First-principles data

* rhombohedral CdMgSe₂ (R3̄m): PW91 calculated E_g 0.57 eV
* C54 TiSi2 (Fddd), +2% biaxial strain in the (001) plane, other dimensions held: BLYP calculated E_g 0.00 eV; vs experimental value: unstrained TiSi2 (Fddd): band gap = 0 eV (a metal, no gap)
* tetragonal Cu₂Ge (P4/nmm): PBEsol N(E) within ~0.2 eV of E_F 0.358 states/eV per atom
* rock-salt BaS (Fm-3m): GW (G₀W₀@PBE) calculated E_g 3.50 eV; vs experimental value: band gap = 3.78 eV
* rock salt ZnS (Fm3̄m): r2SCAN (remark: doubtful: the gap is so narrow that the bands may be crossed or inverted) calculated E_g 0.11 eV; vs experimental value: ZnS (sphalerite, F-43m): band gap = 3.6 eV
* rhombohedral Sr₂NI (R3̄m): PBEsol calculated E_g 1.84 eV
* tetragonal Al₂GaN₃ (I4/mmm): PBEsol on HSE06 bands + SOC directionally averaged electron mobility at 300 K 314.4 cm²/Vs, basal-plane component of the electron mobility tensor at 300 K 343.1 cm²/Vs, c-axis electron mobility μ_n (300 K) 257.1 cm²/Vs, directionally averaged electron mobility in the plane of the applied strain at T = 300 K 300.1 cm²/Vs, electron mobility μ_e normal to the strain plane at 300 K 343.1 cm²/Vs, one-third of the trace of the hole mobility tensor at 300 K 137.0 cm²/Vs
* wurtzite AgBr (P6₃mc): PBE calculated smallest direct gap 1.133 eV; vs experimental value: AgBr (phase not stated): smallest direct gap = 4.44 eV (4.2 K, exciton peak plus binding energy, optical absorption)
* tetragonal WSiC₂ (P4̄m2): PBE heat of formation 0.44 eV atom⁻¹
* tetragonal PtS (P4₂/mmc), -2.25% uniaxial strain along [001], other dimensions held: LDA E_strained − E_unstrained 10.46 meV atom⁻¹, uniaxial stress (+ tensile, − compressive) -8.376 GPa
* cubic BN, +0.5% biaxial strain in the (111) plane: PBE cell volume per atom 6.0 A^3/atom; vs experimental value: unstrained BN (F-43m): volume = 5.91 Å³/atom (diffraction)
* trigonal Mo₂Ta (P3̄m1): PET-OMat-S (machine-learned potential) lowest Γ-point phonon frequency excluding acoustic modes (imaginary reported as negative) 159.0 1/cm
* Au, at 6 GPa: PET-OMAD-S (machine-learned potential) cell volume per atom 16.4 A^3/atom; vs experimental value: Au (Fm-3m) at ambient pressure: volume = 16.96 Å³/atom (diffraction)
* orthorhombic GaCa (Cmcm), on the lattice of CaSi: PBE N(E) within ~0.2 eV of E_F 0.694 states/eV per atom, Fermi-surface average of v_F 3.986 10⁵ m/s
* monoclinic AlTi (P2/m): PBEsol lowest Γ-point phonon frequency excluding acoustic modes (imaginary reported as negative) 107.8 1/cm
* AlB2-type YB₂, -1% uniaxial strain along [11-20]: PBEsol unit-cell parameter a 3.267 Å, length of lattice vector c 3.832 Å, density ρ 5.210 g/cm3, nearest-neighbor distance averaged over all atoms 2.143 Å, minimum first-shell coordination distance d_min of B 1.873 Å, longest center-to-vertex distance in the B coordination polyhedron 1.896 Å; vs experimental value: unstrained YB2 (AlB2 type, P6/mmm): density = 5.07 g/cm³ (calculated from lattice constants, X-ray density); unstrained YB2 (hexagonal, P6/mmm): a = 3.298, c = 3.843 Å
* SiGe (Pmma), -1.5% biaxial strain in the (001) plane: GFN1-xTB (tight binding) E_strained − E_unstrained 3.957 meV atom⁻¹, average in-plane stress (σ_xx + σ_yy)/2 (tensile > 0) -1.833 GPa
* lonsdaleite Si, +2.25% shear strain between [1-100] and [11-20]: modified Tersoff (force field) (remark: without LO-TO splitting) highest optical phonon frequency at Γ 620 1/cm; vs experimental value: unstrained Si (4-layer polytype, P63/mmc): highest zone-centre phonon = 516 cm⁻¹ (powder, Raman at room temperature)
* tetragonal Ge₃Si (P4̄m2), +1.5% uniaxial strain along [001]: HSE06 calculated smallest direct gap 1.327 eV
* rhombohedral CuBa₂O₂Cl (R3̄m), +1% uniaxial strain along [0001]: PBEsol cell volume per atom 24.3 A^3/atom; vs experimental value: unstrained CuBa2O2Cl (R-3m): volume = 24.99 Å³/atom (diffraction)
* orthorhombic PtTiSi (Pnma): PET-OMAD-S (machine-learned potential) cell volume per atom 14.5 A^3/atom
* tetragonal Cu₂CaSi₂ (I4/mmm): LDA calculated E_g 0.00 eV
* rock salt NaBr (Fm3̄m), -0.5% biaxial strain in the (110) plane: PBEsol (remark: without LO-TO splitting) highest optical phonon frequency at Γ 142 1/cm; vs experimental value: NaBr (Fm-3m): highest zone-centre phonon = 135 cm⁻¹ (film, far-infrared transmission)
* 1T-TiLiSe₂ (P3̄m1): PBEsol bulk resistivity × MFP, basal plane 11.66 10⁻¹⁶ Ω m², (ρλ)_c 40.06 10⁻¹⁶ Ω m²
* NaCl, -1.6% uniaxial strain along [110]: LDA calculated smallest direct gap 4.761 eV; vs experimental value: unstrained NaCl (rock salt, Fm-3m): band gap = 8.75 eV (mostly low-temperature values)
* rhombohedral Ga₂Ca (R3̄m): LDA N(E) within ~0.2 eV of E_F 0.484 states/eV per atom, Fermi-surface average of v_F 6.945 10⁵ m/s
* trigonal TiHf₂N₃ (P3̄m1): PBEsol N(E) within ~0.2 eV of E_F 0.335 states/eV per atom, polarization-averaged intraband plasma energy 7.296 eV, free-carrier plasma energy in the ab plane 7.301 eV, intraband plasma energy for polarisation parallel to the c axis 7.286 eV, direction-averaged resistivity scaling figure of merit (ρ_0λ) 7.722 10⁻¹⁶ Ω m², bulk resistivity × MFP, basal plane 7.422 10⁻¹⁶ Ω m²
* ZnTe: B3LYP calculated smallest direct gap 2.565 eV; vs experimental value: band gap = 2.3 eV (bulk)
* delafossite InCuO₂ (R3̄m): PET-OMAD-S (machine-learned potential) cell volume per atom 13.7 A^3/atom; vs experimental value: volume = 13.60 Å³/atom (diffraction)
* SrSi2 (P-3m1): PET-OMat-S (machine-learned potential) lowest Γ-point phonon frequency excluding acoustic modes (imaginary reported as negative) 152.9 1/cm
* scheelite-type MoCaO₄: LDA electron band mass 2.62 m_0
* rhombohedral GeTe, -1.6% biaxial strain in the (0001) plane: SCAN cell volume per atom 25.9 A^3/atom; vs experimental value: unstrained GeTe (Fm-3m): volume = 26.81 Å³/atom (diffraction)